Simulation summary

formula	symmetry	case	theory	remark	ionization potential (IP) [eV]	experiment
Al3 Ga1 In1 Sb5	R3m	(11-20) facet, 8.8 Å thick layer	DFT-HSE06	-	5.13	-
Cs3 I5 Rb2	C2/m	(100) facet, 22.9 Å thick layer	DFT-HSE06	-	5.48	-
CuBiS2	Fdd2	(100) surface, 9.5 Å film	HISS	-	5.27	-
Ca3N2	C2/m	(100) surface, 19.4 Å film	DFT-HSE06	-	2.90	-
cesium copper tribromide (CsCuBr3)	I4/mmm	(100) facet, 7.3 Å thick layer	DFT-HSE06	-	6.75	-
Cd1 S3 Te1 Zn3	Cm	(010) facet, 4.0 Å thick layer	DFT-r2SCAN	-	6.26	-
Mo1 N3 Y1	P2_1/m	(110) facet, 8.9 Å thick layer	mBEEF	-	5.68	-
3R-tungsten disulfide	R3m	2D sheet, 3L	r2SCAN+D3(BJ)	doubtful	5.37	WS2 (R3m): ionisation energy 5.74 eV (film, 1 layer)
Cd1 Hg1 Te2	P3m1	(11-20) facet, 4.6 Å thick layer	r2SCAN+rVV10	-	5.56	-
Cd2 Se5 Zn3	I-4m2	(100) facet, 8.2 Å thick layer	GAM	-	5.59	-
K1 O6 Ru1 Te1	P312	(11-20) facet, 5.2 Å thick layer	DFT-PBEsol	not the ground state	5.13	-
Cr1 I6 Tl1 V1	P312	(11-20) facet, 7.1 Å thick layer	DFT-PBEsol	-	5.02	-
Mg2Cd2S3Te	P3m1	(11-20) surface, 6.3 Å film	DFT (LDA)	-	5.75	-
Mg1 Se2 Zn1	Pna2_1	(010) facet, 8.2 Å thick layer	DFT-r2SCAN	-	6.36	-
chalcopyrite zinc germanium nitride	-	(110) facet, 6.4 Å thick layer	DFT-r2SCAN	-	5.98	-
Cd2 Se1 Te1	Pmc2_1	(110) facet, 11.5 Å thick layer	DFT-HSE06	-	5.99	-
As2 Cd1 Na4	R-3m	(11-20) facet, 12.8 Å thick layer	DFT-r2SCAN	-	3.73	-
CaInO2Cl	C2/m	(100) surface, 10.8 Å film	DFT (LDA)	-	6.62	-
K1 O3 Ru1	R-3m	(10-11) facet, 17.9 Å thick layer	DFT-HSE06	-	3.45	-
Al1 Cd1 Cu1 Te3	Cm	(010) facet, 8.7 Å thick layer	DFT-HSE06	-	5.55	-
Cd2 Hg1 Mg2 Te5	Imm2	(100) facet, 9.2 Å thick layer	DFT-HSE06	-	5.95	-
Ga1 K1	Pnma	(010) facet, 8.9 Å thick layer	DFT-HSE06	doubtful: the k-points may have missed a band edge, or a crossing of bands	2.40	-
C1 Ge2 Si5	Cm	(010) facet, 5.5 Å thick layer	DFT-HSE06	doubtful: the cells may differ in a second way, such as a distortion that only some of them made, so their differences needn't come from the stated change	5.13	-
CsYbI3	Pnma	(001) surface, 8.3 Å film	DFT-PBEsol	-	3.24	-
Pb5 Se6 Sn1	Amm2	2D sheet, 2L	BEEF-vdW	doubtful	4.34	-
SiGe	P4122	(001) surface, 12.5 Å film, hydrogen-capped	optB86b-vdW	-	4.89	-
AsP5	-	sheet	DFT-r2SCAN	doubtful	5.32	-
As1 In2 N1	Pmc2_1	(110) facet, 16.9 Å thick layer	BEEF-vdW	-	5.10	-
GaAl3As2Sb2	P3m1	(11-20) surface, 4.2 Å film	DFT-r2SCAN	-	5.65	-
Cr1 F6 Na1 Rb2	Fm-3m	(110) facet, 5.9 Å thick layer	r2SCAN+rVV10	-	5.18	-
Ag2 O2 Pd1	C2/m	(110) facet, 11.3 Å thick layer	DFT-PBEsol	-	5.71	-
Hf1 S6 Sn2	C2/m	2D sheet, 2L	r2SCAN+D3(BJ)	-	6.93	-